We ran r²SCAN on the (10-10) surface of Hf3PtCu2Zn3 (P-62m) (17.7 Å film) and found that its density of states within about 0.2 eV of the Fermi level is 0.759 states/eV per atom.
When selenium substituting for sulfur (SeS) (site 6 of 8) in Hf₂ZrTaS₈ (Cm, no. 8) (1 in 16) is calculated with r2SCAN+rVV10, the substitution energy is 0.5 eV.
When BaV₂O₆ (010) (P2₁/c, no. 14) (7.9 Å film) is calculated with HSE, the electron affinity is 3.5 eV.
When Fr₂Zn₂Te₃ (010) (C2/m, no. 12) (6.7 Å film) is calculated with HSE (remark: doubtful: the cell's symmetry or starting geometry may have kept it from a lower structure), the electron affinity is 2.3 eV.
We ran HSE on a (010) film of PdZn5 (about 12 Å thick, with Mg for the outermost Zn) and found that its work function is 3.5 eV.
We ran vdW-DF3-opt1 on ZrRuSi (Cc, no. 9) and found that its density of states within about 0.4 eV of the Fermi level is 0.422 states/eV per atom.
When ScNi₈P₂ (001) (C2/m, no. 12) (6.7 Å film) is calculated with HSE, the calculated band gap is 0.0 eV.
When a neutral tin vacancy defect (VSn) in Na₂MnSnSe₄ (I-4, no. 82) (32-atom cell) is calculated with HSE, the calculated widest gap near the Fermi level is 1.102 eV, the calculated gap between filled and empty levels is 0.713 eV, the net spin moment of the cell is 0.000 μB and the largest spin moment on one atom is 4.088 μB.
We ran MVS on Cu2ZnGeSe4 (Fmm2) and found that its median energy of the optical transitions is 4.726 eV.
As measured, V2O5 (Pmmn) has a volume of 12.91 Å³/atom (diffraction). We ran r²SCAN on V₂O₅ (P-1, no. 2) and found that its volume is 13 Å³ per atom.
We ran GGA-PBEsol on a thin (0001)-oriented layer of Co₂Se₃ (about 10 Å thick, with Mn for the outermost Co) (remark: doubtful: the cells may differ in a second way, such as a distortion that only some of them made, so their differences needn't come from the stated change) and found that its mean distance to the nearest neighbour is 2.352 Å, its height between the outermost atoms is 7.868 Å and its distance from a replaced site to the nearest atom of the rest of the film is 2.405 Å.
We ran r²SCAN on a neutral Al vacancy (site 4 of 5) in InGaAl5P7 (R3m) (42-atom cell) (remark: doubtful: the moment doesn't fit the electron count, so bands are partly filled on this k-mesh) and found that its net spin moment of the cell is 2.777 μB and its largest spin moment on one atom is 0.294 μB.
When ordered Hf₀.₇₅Zr₀.₂₅O₂ (Pm, no. 6) is calculated with r2SCANh, the calculated band gap is 4.6 eV.
We ran r²SCAN on a (100)-oriented surface of Z phase (TaCrN) (6.0 Å film) and found that its work function is 4.2 eV.
When Sb substituting for Bi in Ba3BiO (R-3m) (1 in 7) is calculated with HSE, the density of states within about 0.4 eV of the Fermi level is 0.484 states/eV per atom.
We ran GGA-PBEsol on a neutral tantalum-on-aluminum antisite (TaAl) (next to 8 Al, 3 Mo and 1 Ta) in TaNbMoAl₉ (Cm, no. 8) (36-atom cell, from the pure elements) and found that its defect formation energy is 1.6 eV.